According to r2SCAN, NeEr9Ni18Al27 (space group #191) (non-spin-polarized) has a volume of 15 Å³/atom.
According to r2SCAN+rVV10, ZrHg (space group P4/mmm) has a volume of 21 Å³/atom. As measured, ZrHg (P4/mmm) has a volume of 20.65 Å³/atom (diffraction).
At the r2SCAN level, ZrTa3C4 (space group #221) shows a volume of 12 Å³/atom.
At the HSE06+D3 level, Ag2ZnGeTe4 (space group #82) shows a volume of 29 Å³/atom.
According to r2SCAN, PbGe3Se4 (space group Pm) has a volume of 26 Å³/atom.
According to r2SCAN+rVV10, Ag3AsSe3 (space group #161) has a volume of 23 Å³/atom. Experimentally, it has a volume of 23.06 Å³/atom (diffraction).
According to HSE06, Ni16Ti7SbO32 (space group #215) has a volume of 10 Å³/atom.
At the r2SCAN+rVV10 level, Cd4BeTe5 (space group #119) shows a volume of 32 Å³/atom.
According to vdW-DF3-opt2, InGeSe3 (space group #148) has a volume of 26 Å³/atom.
At the r2SCAN+rVV10 level, Sc3Mg3In2 (space group #123) (non-spin-polarized) shows a volume of 22 Å³/atom.
At the HSE06 level, La7BiTa8O8N16 (space group #42) (non-spin-polarized) shows a volume of 13 Å³/atom.
At the r2SCAN+rVV10 level, Na6Si2Se7 (space group C2/c) shows a volume of 25 Å³/atom. As measured, Na6Si2Se7 (C2/c) has a volume of 25.80 Å³/atom (diffraction).
According to r2SCAN+rVV10, Tl3AgTe2 (space group #14) has a volume of 31 Å³/atom. Experiment gives it a volume of 30.15 Å³/atom (diffraction).
At the HSE06 level, SrBe2P2 (space group I4/mmm) shows a volume of 17 Å³/atom.
According to r2SCAN+rVV10, mitrofanovite Pt3Te4 has a volume of 24 Å³/atom. Experimentally, it has a volume of 23.21 Å³/atom (diffraction).
At the r2SCAN level, PrSi (praseodymium monosilicide) (space group #62) shows a volume of 25 Å³/atom.